Computed values

We ran optB86b-vdW on niobium disulphide in P-6m2, no. 187 and found that its magnetic moment per atom is 0.00 μ_B/atom.

When AuAgLa2(111) surface in Fm-3m, no. 225 is calculated with GGA-PBE, the WF is 2.82 eV.

We ran r2SCAN energies of spin-polarised determinants on the NV⁻ centre with side-site C in (+0.1, +2, −1.9)%-strained 3C-SiC and found that its singlet–triplet splitting E(singlet) − E(triplet) is 0.057 eV.

We ran G0W0 from r2SCAN, with the vacuum from r2SCAN on indium oxide chloride(001) surface in P4/nmm, no. 129 and found that its G0W0 ionization potential is 10.30 eV and its G0W0 electron affinity is 5.97 eV.

When TiTeS in P3m1, no. 156 is calculated with r2SCAN+rVV10, the ΔHf is -1.18 eV atom⁻¹.

We ran GGA-PBE on thorium monoarsenide(100) surface in Fm-3m, no. 225 and found that its surface energy γ is 0.78 J/m^2.

We ran r²SCAN on Re3Cu2Se6 in C2/c, no. 15 and found that its magnetic moment per atom is 0.00 μ_B/atom.

When IrB3S3 in R3m, no. 160 is calculated with r²SCAN, the magnetic moment per atom is 0.00 μ_B/atom.

We ran r²SCAN on Ga5Re4Si3 in P4mm, no. 99 and found that its calculated bandgap energy is 0.00 eV.

When PbBaSi2O6(001) surface in P2_1, no. 4 is calculated with r2SCAN+rVV10, the ionization potential is 6.21 eV.

We ran r2SCAN+rVV10 on Pd3Cs2P2(0001) surface in P-3m1, no. 164 and found that its WF is 1.59 eV.

When Ti5CN6 in R-3m, no. 166 is calculated with r²SCAN, the mean atomic volume is 9.7 Å^3/atom.

We ran r2SCAN+rVV10 on germanium(II) fluoride(010) surface in P2_12_12_1, no. 19 and found that its surface energy γ is 0.23 J/m^2.

When UNa2P2 in P-3m1, no. 164 is calculated with r²SCAN, the ρ_calc is 4.92 g/cm^3, the decomposition energy (negative if stable) is 20 meV per atom, the cohesive energy is 3.69 eV atom⁻¹ and the DOS(EF) is 0.48 per eV per atom.

We ran r²SCAN on NiCaGe in Pnma, no. 62 and found that its ρ_calc is 5.33 g/cm^3, its decomposition energy (negative if stable) is 47 meV per atom, its cohesive energy is 4.08 eV atom⁻¹ and its DOS(EF) is 0.63 per eV per atom.

When crystalline YAg (B2) at Ag-richness level 0.2 is calculated with our DFT code (PBE, five facets), the relative surface area of {100} faces is 12.2 %, the Φ_avg is 3.23 eV and the average surface stress σs is 0.757 N/m.

When GeH2(NMe2)2, 100 °C is calculated with B3LYP-D3(BJ) energies with OrbMol vibrations in transition-state theory and a hole-coating simulation, the log₁₀ θ (slower surface) is -8.18.

When hexagonal InGaO3 in P63/mmc is calculated with r2SCAN, averaged at 300 K, the direction-averaged hole mass is 2.62 m₀.

We ran r2SCAN+rVV10 on Pb3Rh2(10-10) surface in P-3m1, no. 164 and found that its surface energy γ is 0.72 J/m^2.

We ran HSE on BiTlO2Cl2 in Pmma, no. 51 and found that its calculated minimum vertical gap between the valence and conduction bands is 2.20 eV.

In the lab, GaS (P63/mmc) shows a band gap of 2.55 eV (derivative of transmittance and reflectance spectra). We ran HSE on β-GaS in P63/mmc and found that its calculated bandgap energy is 2.33 eV.

When 10 µm of 2H-Al3GaN4, doped to 2e15 cm⁻³ is calculated with GGA-PBEsol, the excess energy over the binary phases is 4.5 meV per atom.

When ThW2O8 (phase not stated) is measured, the formation enthalpy is -710.8 kcal/mol, or -2.802 eV/atom. We ran rev-vdW-DF2 on ThW2O8 in P-3m1 and found that its ΔHf is -2.69 eV atom⁻¹.

When the (B, C)-codoped Σ3(112) GB of Nb is calculated with VASP (PBEsol), the boundary energy σGB is -0.259 J/m^2, the solute segregation energy ΔE_seg is -0.423 eV per solute and the embrittling potency of the solute is 0.014 eV per solute.